Relaxed structures from a DFT study of interstitial Au in MgF2 (P42/mnm)

They can include metastable forms and reference structures, such as a clean host or a free molecule. Learned potentials proposed many of the starting structures, and made any amorphous part.

A periodic cell (AuF128Mg64, charge +1), relaxed in r2SCAN:
193
Lattice="-9.2388 -9.2388 0 9.2388 -9.2388 0 0 -9.2388 12.1788" pbc="T T T"
F 1.405 -17.078 0.015
F -3.214 -12.495 0.01
F -1.425 -10.635 0.005
Mg -0.017 -9.257 0.005
Mg -4.614 -9.247 0.015
F -3.209 -7.856 0.014
F -1.423 -5.996 0.014
F -5.549 -12.906 1.44
F -0.899 -17.597 1.54
Mg -2.322 -16.178 1.513
Mg 2.363 -16.141 1.498
F -3.783 -14.813 1.524
F 1 -14.728 1.479
F -0.851 -12.896 1.5
F 3.723 -12.935 1.51
Mg -2.31 -11.578 1.524
Mg 2.286 -11.573 1.485
Mg -6.943 -11.539 1.498
Mg 6.894 -11.499 1.492
F -8.36 -10.185 1.499
F -3.72 -10.186 1.535
F 0.894 -10.167 1.52
F 5.455 -10.158 1.519
F -5.499 -8.318 1.524
F -0.91 -8.326 1.528
F 3.657 -8.292 1.46
Mg -2.312 -6.93 1.53
Mg 2.226 -6.92 1.477
F -3.704 -5.521 1.518
F 0.837 -5.528 1.493
F -0.912 -3.621 1.56
F -1.275 -15.202 2.765
Mg -4.761 -13.804 2.946
Mg 0.153 -18.453 3
F -3.21 -17.266 3.022
F 1.497 -17.073 3.02
F 3.253 -15.242 3.045
Mg 0.064 -13.851 3.002
Mg 4.622 -13.852 3.027
F -7.831 -12.465 3.032
F 1.433 -12.468 3.035
F 6.028 -12.435 3.013
F -1.42 -10.654 3.046
F -6.045 -10.619 3.025
F 3.164 -10.642 3.029
Mg -0.019 -9.255 3.042
Mg -4.608 -9.245 3.043
Mg 4.434 -9.221 2.956
F 1.398 -7.872 3.037
F -1.413 -5.996 3.047
F 3.048 -5.951 2.966
Mg 0.005 -4.624 3.031
F -3.211 -12.54 3.06
F -3.215 -7.84 3.052
F 7.688 -10.397 3.216
F -4.222 -14.915 4.408
F -5.547 -12.889 4.55
Mg 2.276 -6.91 4.55
F 0.923 -19.423 4.562
Mg -2.393 -18.04 4.576
F 3.736 -17.571 4.566
F -0.628 -17.508 4.577
Mg 2.363 -16.155 4.563
F 0.959 -14.759 4.56
F 5.559 -14.721 4.563
F -0.811 -12.919 4.594
F 3.751 -12.905 4.561
F 8.36 -12.92 4.562
Mg 6.895 -11.697 4.563
Mg -2.304 -11.567 4.561
Mg 2.291 -11.555 4.551
Mg -6.924 -11.543 4.56
F -3.72 -10.185 4.561
F 0.889 -10.167 4.562
F 5.455 -10.144 4.563
F -0.912 -8.328 4.564
F 3.702 -8.315 4.572
Mg -2.308 -6.925 4.566
F 0.872 -5.535 4.566
Au -2.264 -15.136 4.951
F -1.542 -19.649 5.911
F 3.203 -19.866 6.095
Mg 0.173 -18.476 6.14
F 1.504 -17.076 6.121
F -6.113 -15.245 6.121
F 3.253 -15.238 6.078
F 7.825 -15.235 6.085
Mg -9.234 -13.863 6.095
Mg -4.721 -13.862 6.085
Mg 0.184 -13.825 6.14
Mg 4.623 -13.848 6.096
F -7.824 -12.473 6.084
F -3.229 -12.528 6.056
F 1.468 -12.434 6.097
F 6.033 -12.439 6.114
F -1.418 -10.656 6.084
F 3.163 -10.647 6.088
Mg -4.603 -9.251 6.085
Mg -0.018 -9.251 6.085
F 1.4 -7.864 6.081
F -3.213 -7.841 6.079
F -3.193 -17.366 6.201
Mg 4.428 -9.249 6.185
F -0.891 -15.427 6.474
F -0.903 -22.108 7.57
Mg -2.34 -20.753 7.643
Mg 2.33 -20.814 7.619
F -3.805 -19.441 7.636
F 0.912 -19.45 7.635
F -0.898 -17.677 7.626
F 3.746 -17.566 7.606
Mg -6.995 -16.164 7.635
Mg 6.924 -16.168 7.605
Mg 2.384 -16.145 7.635
F -8.375 -14.766 7.621
F -3.72 -14.843 7.578
F 5.531 -14.761 7.604
F -5.519 -12.962 7.622
F -0.879 -12.964 7.591
F 3.725 -12.929 7.62
Mg -2.31 -11.584 7.597
F -3.714 -10.187 7.596
F 0.898 -10.155 7.607
F -0.912 -8.325 7.601
F -5.579 -17.549 7.677
Mg -2.282 -16.246 7.67
F 1.105 -14.656 7.697
Mg 2.302 -11.55 7.652
Mg -0.024 -23.078 9.133
F -3.209 -21.706 9.14
F 1.405 -21.714 9.127
F -1.419 -19.872 9.141
F 3.221 -19.88 9.125
Mg 4.628 -18.488 9.119
F -7.865 -17.085 9.149
F 1.404 -17.081 9.108
F 6.026 -17.089 9.123
F -6.038 -15.26 9.131
F 7.818 -15.236 9.117
Mg -4.608 -13.896 9.13
Mg 0.005 -13.861 9.148
Mg 4.628 -13.856 9.137
F -3.208 -12.498 9.112
F -1.413 -10.649 9.114
Mg -0.019 -9.249 9.127
Mg -4.64 -18.484 9.184
Mg 0.019 -18.502 9.167
F -3.215 -17.117 9.162
F -1.39 -15.282 9.159
F 3.267 -15.274 9.166
F 1.379 -12.432 9.16
F 3.197 -10.625 9.152
F 0.896 -24.014 10.639
F 3.732 -22.188 10.639
Mg 2.32 -20.801 10.643
F 5.519 -19.4 10.641
F 3.698 -17.572 10.632
F 8.316 -17.567 10.641
Mg 2.294 -16.17 10.645
Mg 6.925 -16.169 10.643
F -3.702 -14.787 10.65
F 5.528 -14.778 10.649
F 3.71 -12.936 10.646
Mg -2.321 -11.549 10.634
F -0.911 -22.177 10.653
Mg -2.318 -20.799 10.675
F -3.725 -19.411 10.675
F 0.908 -19.41 10.668
F -5.532 -17.562 10.681
F -0.908 -17.578 10.662
Mg -6.941 -16.168 10.658
Mg -2.304 -16.18 10.684
F 0.894 -14.768 10.669
F -0.926 -12.939 10.651
Mg 2.297 -11.543 10.669
F 0.889 -10.148 10.657
F 1.41 -21.713 12.144
Mg 4.598 -18.473 12.138
F 1.368 -17.091 12.15
Mg 4.611 -13.882 12.147
F -1.409 -24.505 12.154
Mg -0.001 -23.11 12.167
F -6.042 -19.853 12.177
F 3.209 -19.877 12.17
F 7.809 -19.848 12.175
Mg 9.227 -18.459 12.156
F 6.018 -17.099 12.174
F -5.993 -15.255 12.151
F 3.182 -15.249 12.162
Mg -4.608 -13.856 12.163
Mg -0.036 -13.83 12.173
F -3.214 -12.453 12.171
F 1.376 -12.453 12.175

A periodic cell (AuF128Mg64, charge +1), relaxed in r2SCAN with forces of up to 0.13 eV/Å left:
193
Lattice="-9.2388 -9.2388 0 9.2388 -9.2388 0 0 -9.2388 12.1788" pbc="T T T"
F 6.013 -12.465 0.027
Mg 4.637 -9.243 0.01
F -3.219 -7.868 0.018
F 1.405 -7.865 0.004
F 6.043 -7.852 0.004
F -1.39 -6.035 0.013
F 3.222 -6.038 0.015
Mg -4.623 -4.635 0.012
Mg 0.001 -4.638 0.025
F 1.387 -3.236 0.013
F -1.395 -1.407 0.018
Mg 0 -0.015 0.008
F -0.889 -17.55 1.535
Mg -2.292 -16.155 1.51
Mg 2.329 -16.189 1.496
F -3.711 -14.781 1.521
F 0.935 -14.769 1.472
F -5.552 -12.968 1.501
F 3.712 -12.969 1.542
F -0.907 -12.941 1.469
Mg -6.938 -11.559 1.524
Mg -2.319 -11.56 1.461
Mg 6.946 -11.553 1.539
Mg 2.332 -11.544 1.486
F -8.326 -10.15 1.537
F -3.717 -10.178 1.499
F 0.906 -10.168 1.512
F 5.546 -10.157 1.525
F -5.546 -8.383 1.499
F -0.896 -8.343 1.521
F 3.72 -8.334 1.525
Mg -2.294 -6.95 1.527
Mg 2.297 -6.962 1.523
F 0.905 -5.561 1.541
F -3.652 -5.524 1.498
F -0.901 -3.718 1.541
F 3.421 -15.386 2.948
Mg 0.037 -13.816 2.939
F -3.21 -17.085 3.019
Mg -4.673 -13.878 3.016
Mg 4.689 -13.883 3.024
F -3.279 -12.475 2.966
F 1.403 -12.378 3.019
F -6.009 -10.66 3.048
F -1.477 -10.609 3.009
F 3.245 -10.614 3.006
Mg -4.609 -9.262 3.001
Mg -0.008 -9.284 3.028
Mg 4.643 -9.237 3.031
F -3.203 -7.873 3.039
F 3.197 -6.041 3.038
Mg 0.013 -18.461 3.05
F 1.437 -17.072 3.063
F -1.393 -15.229 3.064
F -7.83 -12.478 3.053
F 6.049 -12.465 3.052
F 7.848 -10.618 3.059
F 1.406 -7.903 3.071
F -1.386 -6.05 3.059
Mg 0.006 -4.64 3.054
F 1.421 -14.625 4.177
F -0.933 -12.755 4.364
Mg -2.483 -11.542 4.447
Mg 2.526 -16.221 4.501
F -3.769 -14.785 4.533
F 3.776 -12.963 4.539
Mg 2.446 -11.533 4.51
F 0.908 -19.385 4.564
F 3.783 -17.624 4.551
F -0.913 -17.521 4.603
Mg -2.421 -16.201 4.557
F 5.555 -14.798 4.576
F 8.341 -12.96 4.572
F -5.511 -12.942 4.578
Mg -6.934 -11.559 4.567
Mg 6.95 -11.552 4.569
F 0.853 -10.278 4.629
F 5.531 -10.164 4.559
F -3.737 -10.146 4.582
F -0.913 -8.389 4.572
F 3.729 -8.338 4.565
Mg -2.301 -6.958 4.566
Mg 2.319 -6.946 4.56
F 0.914 -5.559 4.572
Au 0.056 -15.008 5.654
F -1.397 -19.867 6.093
F 3.214 -19.88 6.09
Mg 0.02 -18.496 6.095
Mg 4.604 -18.48 6.104
F -3.241 -17.144 6.105
F 1.504 -17.125 6.052
F -6.026 -15.281 6.085
F 3.264 -15.285 6.09
Mg -4.635 -13.895 6.104
Mg 4.661 -13.874 6.089
F -7.833 -12.471 6.09
F -3.179 -12.492 6.081
F 1.599 -12.452 6.072
F 6.038 -12.464 6.085
Mg -0.234 -12.39 6.084
F -1.345 -10.791 6.093
F 3.248 -10.628 6.089
Mg 4.627 -9.264 6.093
Mg 0.019 -9.185 6.089
F -3.199 -7.878 6.093
F 1.433 -7.876 6.089
F -1.374 -6.068 6.089
Mg 0.006 -4.638 6.086
F -1.879 -15.153 6.256
F 0.844 -10.297 7.542
F -0.901 -22.201 7.601
Mg -2.296 -20.8 7.61
Mg 2.303 -20.792 7.612
F -3.719 -19.415 7.625
F 0.907 -19.387 7.613
F -5.519 -17.588 7.623
F 3.737 -17.578 7.622
F -0.892 -17.511 7.588
Mg -6.919 -16.185 7.617
Mg 6.94 -16.191 7.616
F -8.326 -14.799 7.6
F 5.557 -14.792 7.605
F 3.768 -12.967 7.622
F -5.511 -12.931 7.611
F -3.743 -10.148 7.613
F -0.914 -8.391 7.606
Mg -2.446 -16.254 7.721
Mg 2.376 -16.185 7.655
F -3.845 -14.838 7.687
F -0.971 -12.859 7.739
Mg -2.487 -11.568 7.723
Mg 2.428 -11.557 7.653
F 1.022 -14.834 7.865
Mg 0.008 -23.116 9.115
F -3.199 -21.717 9.124
F 1.41 -21.716 9.124
F -1.401 -19.861 9.116
F 3.222 -19.882 9.132
Mg 0.006 -18.468 9.136
F -7.842 -17.15 9.102
F 6.032 -17.102 9.135
F -1.455 -15.265 9.148
F 7.855 -15.287 9.125
Mg 4.66 -13.89 9.146
F 1.399 -12.455 9.115
F -1.461 -10.645 9.143
Mg -0.014 -9.294 9.144
Mg -4.631 -18.514 9.155
Mg 4.606 -18.47 9.168
F -3.242 -17.142 9.222
F 1.453 -17.135 9.153
F -6.069 -15.278 9.151
F 3.301 -15.309 9.175
Mg -4.689 -13.884 9.179
Mg -0.002 -13.896 9.18
F -3.287 -12.488 9.21
F 3.211 -10.642 9.165
F 0.905 -24.039 10.632
F -0.898 -22.192 10.626
Mg -2.3 -20.799 10.634
Mg 2.303 -20.787 10.649
F 0.9 -19.405 10.65
F 3.71 -12.974 10.642
F 3.682 -22.199 10.686
F -3.72 -19.427 10.658
F 5.533 -19.399 10.663
F -5.547 -17.597 10.658
F -0.901 -17.559 10.652
F 3.722 -17.575 10.684
F 8.338 -17.591 10.653
Mg -6.95 -16.21 10.652
Mg -2.315 -16.173 10.699
Mg 2.318 -16.179 10.672
Mg 6.946 -16.186 10.656
F -3.732 -14.792 10.672
F 0.914 -14.786 10.698
F 5.559 -14.784 10.668
F -0.914 -12.959 10.677
Mg -2.317 -11.567 10.703
Mg 2.298 -11.588 10.674
F 0.893 -10.19 10.656
Mg 0.013 -23.105 12.13
F -3.219 -21.72 12.147
F -1.382 -24.502 12.171
F 1.403 -21.703 12.168
F -6.028 -19.904 12.175
F -1.402 -19.879 12.152
F 3.231 -19.878 12.165
Mg -4.626 -18.505 12.163
Mg 0.001 -18.486 12.167
F -7.845 -17.102 12.175
F -6.015 -15.284 12.16
Mg 4.617 -13.879 12.17

A periodic cell (AuF52Mg26, charge +1), relaxed in r2SCAN with forces of up to 0.17 eV/Å left:
79
Lattice="9.2388 0 -3.0447 0 4.6194 -9.1341 4.6194 9.2388 0" pbc="T T T"
F 10.237 12.852 -10.959
Mg 11.656 11.46 -10.798
F 8.341 5.523 -10.688
Mg 6.93 6.892 -10.653
F 8.268 10.179 -10.673
F 10.062 8.508 -10.612
Mg 9.204 4.656 -9.146
Au 3.804 5.618 -9.142
F 6.285 5.727 -9.133
F 10.518 6.123 -9.104
F 1.227 6.227 -9.128
F 7.771 7.854 -9.13
F 3.012 8.048 -9.129
Mg 4.616 9.253 -9.134
Mg 9.119 9.299 -9.115
F 6.013 10.658 -9.128
F 10.5 10.89 -9.13
F 8.047 12.258 -9.122
F 12.255 12.534 -9.146
Mg 9.992 12.924 -9.126
F 5.463 8.224 -7.657
F 10.139 8.403 -7.661
F 0.932 3.752 -7.627
F 8.334 5.541 -7.599
Mg 6.929 6.888 -7.604
Mg 11.536 6.966 -7.609
F 3.768 10.147 -7.573
F 12.982 10.122 -7.647
F 8.293 10.159 -7.578
Mg 6.919 11.558 -7.597
Mg 2.106 7.128 -7.526
Mg 11.663 11.459 -7.475
F 5.62 3.614 -7.299
F 3.567 5.693 -7.14
F 3.199 3.245 -6.086
Mg 9.21 4.671 -6.111
F 6.014 6.007 -6.071
F 10.63 6.035 -6.122
F 7.802 7.854 -6.11
F 3.137 7.956 -6.066
Mg 4.669 9.185 -6.09
Mg 9.225 9.229 -6.121
F 6.008 10.627 -6.112
F 7.884 3.201 -6.028
F 10.682 10.576 -6.041
Mg 4.633 4.601 -5.927
F 10.143 8.29 -4.65
Mg 2.277 2.327 -4.594
F 0.828 3.697 -4.623
F 10.035 3.818 -4.578
F 8.288 5.579 -4.585
Mg 6.911 6.942 -4.564
Mg 11.556 6.923 -4.618
F 5.535 8.323 -4.554
F 12.945 10.138 -4.579
F 8.314 10.172 -4.644
Mg 6.94 2.304 -4.524
F 5.521 3.678 -4.462
F 3.715 5.581 -4.498
Mg 9.256 9.221 -3.202
Mg 9.235 0.036 -3.062
F 1.29 1.484 -3.09
F 3.09 3.36 -3.092
Mg 9.155 4.692 -3.059
F 10.666 5.984 -3.102
F 12.54 7.804 -3.108
F 3.232 7.86 -3.052
F 7.837 7.853 -3.053
F 6.043 1.358 -3.044
F 7.818 3.235 -3.008
Mg 4.602 4.63 -2.998
F 6.006 6.027 -3.023
Mg 4.632 9.233 -3.04
F 3.588 1.106 -2.008
Mg 2.116 2.495 -1.618
F 5.448 3.609 -1.476
F 3.737 5.558 -1.507
Mg 6.915 6.948 -1.53
F 5.623 8.419 -1.494

A periodic cell (AuF52Mg26, charge -1), relaxed in r2SCAN:
79
Lattice="9.2388 0 -3.0447 0 4.6194 -9.1341 4.6194 9.2388 0" pbc="T T T"
F 8.243 9.961 -10.784
F 10.3 13.009 -10.782
F 8.327 5.5 -10.671
Mg 6.965 6.948 -10.676
Mg 11.624 11.563 -10.653
F 10.18 8.384 -10.602
F 8.376 11.981 -9.415
Mg 4.77 4.537 -9.227
F 6.079 6.001 -9.174
Mg 9.189 9.312 -9.153
Mg 9.207 4.6 -9.129
F 10.579 6.081 -9.061
F 7.833 7.84 -9.121
F 3.195 7.869 -9.14
Mg 4.633 9.234 -9.14
F 6.056 10.614 -9.147
F 10.675 10.625 -9.142
F 7.666 3.319 -9.043
Au 2.343 4.614 -8.4
F 5.498 3.739 -7.568
F 8.326 5.55 -7.62
Mg 6.891 6.905 -7.594
Mg 11.508 6.966 -7.591
F 5.556 8.361 -7.603
F 10.116 8.372 -7.61
F 3.719 10.116 -7.609
F 8.278 10.107 -7.571
F 12.965 10.198 -7.611
Mg 11.504 11.549 -7.592
Mg 2.353 7.044 -7.532
Mg 6.863 11.451 -7.525
F 5.077 12.451 -7.355
F 4.139 6.069 -7.321
F 7.828 3.232 -6.086
Mg 4.619 4.669 -6.063
Mg 9.211 4.657 -6.115
F 10.6 6.064 -6.108
F 7.833 7.836 -6.078
Mg 4.622 9.234 -6.072
Mg 9.216 9.23 -6.089
F 10.589 10.656 -6.099
F 3.258 3.167 -5.991
F 6.187 5.924 -6
F 3.138 7.983 -5.982
F 6.084 10.517 -5.976
F 10.26 3.86 -4.693
F 12.825 10.085 -4.679
Mg 6.905 2.321 -4.593
F 0.897 3.7 -4.558
F 5.517 3.715 -4.553
Mg 11.526 6.9 -4.575
F 5.511 8.277 -4.575
F 10.144 8.316 -4.595
F 8.344 10.14 -4.555
Mg 2.313 2.302 -4.52
F 8.38 5.536 -4.539
F 3.688 5.555 -4.537
Mg 6.972 6.918 -4.539
F 6.046 1.414 -3.073
F 7.839 3.197 -3.102
Mg 9.31 4.529 -3.083
F 6.021 6.01 -3.055
F 3.191 7.834 -3.052
F 12.443 7.831 -3.114
Mg 4.603 9.217 -3.086
Mg 9.278 9.245 -3.081
Mg 13.761 9.282 -3.139
F 1.402 1.373 -3.034
F 3.238 3.222 -3.044
Mg 4.622 4.626 -3.044
F 10.663 6.004 -3.019
F 7.862 7.851 -3.049
F 3.813 0.977 -1.611
F 5.465 8.253 -1.623
Mg 2.306 2.324 -1.527
F 5.534 3.703 -1.525
F 3.713 5.524 -1.524
Mg 6.973 6.888 -1.54
F 0.913 1.864 -0.246

A periodic cell (AuF52Mg26, charge -1), relaxed in r2SCAN with forces of up to 0.26 eV/Å left:
79
Lattice="9.2388 0 -3.0447 0 4.6194 -9.1341 4.6194 9.2388 0" pbc="T T T"
Mg 9.266 4.73 -12.153
F 8.334 5.629 -10.661
F 10.141 13.034 -10.653
Mg 6.877 6.995 -10.611
F 10.133 8.414 -10.611
F 8.281 10.241 -10.606
Mg 11.536 11.636 -10.64
F 5.879 6.142 -9.161
F 10.645 6.105 -9.181
Mg 4.595 4.658 -9.119
Mg 9.219 4.705 -9.134
F 1.513 6.001 -9.107
F 3.234 7.935 -9.099
F 7.806 7.927 -9.104
Mg 9.208 9.339 -9.136
Mg 4.617 9.354 -9.104
F 6.023 10.725 -9.102
F 10.584 10.768 -9.146
F 7.833 12.504 -9.128
F 12.469 12.48 -9.145
F 8.046 5.501 -7.845
F 10.289 8.588 -7.7
F 0.915 3.778 -7.604
F 5.544 3.794 -7.609
F 3.707 5.582 -7.592
Mg 2.301 7.003 -7.625
Mg 6.841 6.979 -7.627
F 5.504 8.42 -7.62
F 3.698 10.233 -7.582
F 8.327 10.215 -7.606
F 12.927 10.211 -7.617
Mg 6.933 11.623 -7.613
Mg 11.523 11.615 -7.62
F 3.298 3.242 -6.12
F 7.9 3.169 -6.097
Mg 4.636 4.692 -6.082
F 5.925 6.151 -6.082
Au 9.75 6.342 -6.106
F 3.275 7.901 -6.123
F 7.697 7.955 -6.12
Mg 4.637 9.325 -6.089
Mg 9.278 9.265 -6.122
F 6.056 10.667 -6.123
F 10.6 10.754 -6.056
Mg 9.687 3.848 -6.007
F 0.964 3.601 -4.786
F 8.223 9.964 -4.67
Mg 2.46 2.279 -4.631
F 5.596 3.864 -4.595
F 3.666 5.555 -4.578
Mg 2.378 7.045 -4.616
F 8.325 0.999 -4.541
Mg 6.91 2.415 -4.507
Mg 6.847 6.976 -4.53
Mg 11.619 7.063 -4.485
F 5.521 8.456 -4.527
F 10.267 8.557 -4.504
F 8.081 5.513 -4.345
F 9.874 3.384 -4.179
F 3.817 2.644 -3.268
F 1.327 1.658 -3.054
F 6.061 1.43 -3.005
Mg 4.442 4.585 -3.009
Mg 9.154 4.704 -2.979
F 5.877 6.12 -3.005
F 10.635 6.082 -2.992
F 3.269 7.93 -3.046
F 7.818 7.897 -3.028
F 12.489 7.953 -2.969
Mg 4.607 9.354 -3.024
Mg 9.209 9.359 -3.042
F 7.717 3.319 -2.925
F 2.345 4.127 -2.554
F 3.641 0.882 -1.476
Mg 2.439 2.424 -1.517
F 5.464 3.789 -1.478
Mg 6.871 6.996 -1.529
F 5.539 8.458 -1.523
F 3.821 5.751 -1.422

A periodic cell (AuF52Mg26, atomic moments summing to 0.8 μB), relaxed in r2SCAN with forces of up to 0.16 eV/Å left:
79
Lattice="9.2388 0 -3.0447 0 4.6194 -9.1341 4.6194 9.2388 0" pbc="T T T"
Mg 11.536 11.541 -10.665
F 8.357 5.519 -10.625
Mg 6.958 6.911 -10.607
F 10.146 8.291 -10.616
F 8.359 10.149 -10.628
F 10.129 12.919 -10.635
F 6.014 5.971 -9.152
F 12.491 12.42 -9.18
F 7.815 12.492 -9.164
Mg 9.286 4.549 -9.147
Mg 4.605 4.611 -9.125
F 1.384 6.003 -9.143
F 10.637 5.982 -9.107
F 3.161 7.825 -9.143
F 7.828 7.847 -9.054
Mg 4.599 9.192 -9.143
Mg 9.269 9.243 -9.118
F 6.054 10.578 -9.084
F 10.722 10.607 -9.134
F 0.958 3.765 -7.671
F 8.253 5.351 -7.709
F 5.33 8.142 -7.657
F 3.652 10.108 -7.666
F 8.563 10.379 -7.678
F 5.531 3.704 -7.609
F 3.699 5.502 -7.594
Mg 6.923 6.787 -7.617
Mg 2.288 6.88 -7.613
F 10.192 8.341 -7.608
F 12.926 10.137 -7.567
Mg 6.944 11.601 -7.633
Mg 11.604 11.61 -7.622
F 3.188 3.228 -6.076
F 7.87 3.248 -6.072
Mg 4.612 4.586 -6.071
Mg 9.204 4.679 -6.062
F 6.006 5.957 -6.069
F 8.261 7.138 -6.079
F 3.121 7.806 -6.082
Mg 4.407 9.228 -6.093
Mg 9.557 9.325 -6.065
F 10.792 10.719 -6.065
F 5.665 10.983 -6.114
F 10.661 5.989 -6.048
F 12.369 7.866 -6.038
Au 7.075 9.087 -5.919
F 8.36 0.932 -4.554
F 10.137 3.685 -4.561
Mg 2.318 2.388 -4.516
Mg 6.994 2.363 -4.509
F 5.545 3.71 -4.534
F 0.943 3.768 -4.498
F 3.713 5.503 -4.541
Mg 6.912 6.767 -4.501
Mg 2.306 6.883 -4.535
Mg 11.551 6.903 -4.534
F 5.261 8.081 -4.463
F 10.188 8.351 -4.507
F 8.253 5.353 -4.43
F 8.612 10.439 -4.432
F 1.43 1.339 -3.077
F 7.821 7.837 -3.059
Mg 9.219 0.005 -3.043
F 6.116 1.368 -2.993
F 7.881 3.187 -2.959
F 3.187 3.262 -2.98
Mg 4.616 4.593 -3.012
Mg 9.277 4.565 -2.995
F 6.023 5.954 -2.959
F 10.622 6.005 -3.04
F 12.455 7.834 -3.028
Mg 4.59 9.21 -3.011
Mg 9.266 9.258 -3.002
F 3.709 0.913 -1.507
Mg 2.282 2.288 -1.519
F 5.526 3.666 -1.505
F 3.726 5.532 -1.5
Mg 6.932 6.91 -1.501
F 5.505 8.291 -1.505

A periodic cell (AuF52Mg26, charge +2, atomic moments summing to 1 μB), relaxed in r2SCAN with forces of up to 0.22 eV/Å left:
79
Lattice="9.2388 0 -3.0447 0 4.6194 -9.1341 4.6194 9.2388 0" pbc="T T T"
F 8.309 10.197 -10.674
F 8.384 5.583 -10.631
Mg 6.905 6.888 -10.622
F 10.058 8.334 -10.616
Mg 11.506 11.547 -10.582
F 10.049 12.909 -10.601
Mg 4.423 4.748 -9.231
Mg 9.052 9.25 -9.174
F 7.665 12.575 -9.191
F 7.81 3.344 -9.133
Mg 0.028 4.603 -9.094
Mg 9.291 4.668 -9.134
F 6.021 5.914 -9.093
F 1.428 6.024 -9.15
F 10.694 6.045 -9.131
F 7.772 7.816 -9.101
F 3.201 7.912 -9.097
Mg 4.606 9.281 -9.124
F 10.669 10.466 -9.077
F 6.07 10.585 -9.107
F 5.02 3.629 -7.786
F 0.889 3.697 -7.571
F 3.678 5.697 -7.592
Mg 6.89 6.894 -7.613
Mg 2.24 7.025 -7.631
F 5.481 8.261 -7.622
F 10.06 8.303 -7.587
Mg 11.513 9.558 -7.612
F 8.356 10.19 -7.589
Mg 6.933 11.591 -7.624
F 8.389 5.537 -7.535
F 3.752 10.193 -7.544
Au 6.879 3.357 -7.165
F 12.329 8.117 -6.277
F 3.145 3.293 -6.066
Mg 4.446 4.699 -6.092
F 6.018 5.899 -6.133
F 7.745 7.819 -6.092
Mg 4.79 9.253 -6.121
F 6.147 10.61 -6.089
Mg 9.45 4.693 -6.011
F 10.746 6.085 -6.022
Mg 9.056 9.22 -6.009
F 10.726 10.433 -6.05
F 3.068 8.098 -5.901
F 8.334 3.056 -5.806
F 5.615 3.62 -4.787
F 0.955 3.781 -4.554
F 8.36 5.524 -4.596
Mg 6.927 6.859 -4.567
F 5.522 8.243 -4.574
F 10.091 8.299 -4.573
F 3.992 10.239 -4.564
Mg 2.318 2.342 -4.547
F 10.279 3.816 -4.474
F 3.781 5.568 -4.511
Mg 2.317 6.796 -4.545
Mg 11.576 6.996 -4.48
F 12.991 10.066 -4.548
F 8.341 10.197 -4.519
Mg 6.985 2.169 -4.448
F 3.232 3.296 -3.066
F 6.067 5.932 -3.067
F 7.773 7.855 -3.06
F 6.032 1.331 -2.997
F 1.471 1.437 -3.006
F 7.81 3.225 -3.012
Mg 4.674 4.589 -3.019
Mg 9.226 4.646 -3.031
F 10.646 6.039 -2.996
F 12.422 7.885 -2.96
Mg 4.806 9.245 -3.007
Mg 9.221 9.197 -3.03
F 3.71 1.012 -1.61
Mg 2.344 2.388 -1.51
F 5.499 3.666 -1.495
F 3.772 5.629 -1.538
Mg 6.886 6.912 -1.535
F 5.448 8.224 -1.512

A periodic cell (AuF52Mg26, charge +2, atomic moments summing to 1 μB), relaxed in r2SCAN with forces of up to 0.28 eV/Å left:
79
Lattice="9.2388 0 -3.0447 0 4.6194 -9.1341 4.6194 9.2388 0" pbc="T T T"
Mg 11.567 11.627 -10.761
F 8.244 5.479 -10.654
F 8.325 10.168 -10.657
F 10.13 12.93 -10.678
Mg 6.858 6.875 -10.645
F 10.186 8.358 -10.599
Mg 4.561 4.617 -9.17
Mg 9.2 4.596 -9.166
F 5.906 6.013 -9.152
Mg 9.04 9.134 -9.184
F 7.85 12.44 -9.156
F 12.442 12.369 -9.184
F 1.364 6.048 -9.141
F 3.296 7.789 -9.07
F 7.71 7.751 -9.101
Mg 4.636 9.239 -9.113
F 5.959 10.691 -9.144
F 10.5 10.409 -8.619
F 9.961 7.803 -7.865
F 5.567 3.779 -7.659
Mg 6.869 11.677 -7.682
F 8.25 5.386 -7.627
F 3.676 5.465 -7.604
Mg 6.858 6.731 -7.632
Mg 2.294 6.884 -7.615
F 8.006 10.016 -7.628
F 3.607 10.12 -7.617
Mg 11.628 11.747 -7.556
F 5.459 12.957 -7.65
F 12.882 10.164 -7.523
F 5.67 8.465 -7.404
Au 10.268 9.281 -6.514
F 1.438 5.863 -6.17
F 3.225 3.147 -6.11
Mg 4.623 4.54 -6.087
Mg 9.285 4.635 -6.056
F 5.918 6.005 -6.074
F 10.666 6.003 -6.07
F 7.859 7.547 -6.087
Mg 4.352 9.281 -6.059
Mg 7.163 9.254 -6.055
F 5.915 10.713 -6.069
F 7.955 3.23 -6.031
F 3.198 7.76 -6.044
F 10.537 11.142 -5.879
F 5.706 8.483 -4.728
F 0.909 3.76 -4.576
F 3.698 5.364 -4.553
Mg 2.347 6.678 -4.625
Mg 11.615 6.88 -4.587
F 10.247 8.337 -4.562
F 8.111 10.088 -4.605
F 12.886 10.141 -4.606
Mg 2.311 2.466 -4.489
F 10.22 3.734 -4.535
F 5.675 3.863 -4.483
F 8.316 5.415 -4.515
Mg 6.909 6.723 -4.527
Mg 7.06 2.464 -4.43
F 3.283 7.774 -3.153
Mg 9.21 0.043 -3.071
F 5.975 1.44 -3.081
F 1.368 1.473 -3.051
F 10.636 6.056 -3.053
F 7.835 7.797 -3.121
F 12.493 7.841 -3.112
Mg 9.201 9.25 -3.106
F 3.283 3.199 -2.996
Mg 4.649 4.6 -2.986
Mg 9.309 4.613 -3.009
F 5.934 6.084 -2.996
Mg 4.674 9.258 -3.033
F 7.929 3.202 -2.895
F 3.665 0.869 -1.567
Mg 2.335 2.311 -1.492
F 5.555 3.72 -1.476
F 3.704 5.482 -1.494
Mg 6.925 6.958 -1.535
F 5.556 8.384 -1.534
